Cu3Au-type Pt₃Pb; optB88-vdW (remark: without LO-TO splitting); highest zone-center phonon frequency 144 cm⁻¹
Mg₂Cd₂SSe₃ in P3m1, (112̄0) plane strained biaxially by +2%, remaining dimensions unchanged; DFT (r2SCAN) (remark: without LO-TO splitting); highest zone-center phonon frequency 338 cm⁻¹
β-Ga₂O₃, (100)-plane biaxial strain: -1.2%; DFT (r2SCAN) (remark: without LO-TO splitting); highest zone-center phonon frequency 774 cm⁻¹ [expt.: unstrained Ga2O3 (monoclinic beta, C2/m): highest zone-centre phonon 766.7 cm⁻¹ (single crystal, 300 K, Raman scattering)]
RbKAuAs in P2₁/m; MACE-MPA-0 (machine-learned potential) (remark: without LO-TO splitting); highest zone-center phonon frequency 201 cm⁻¹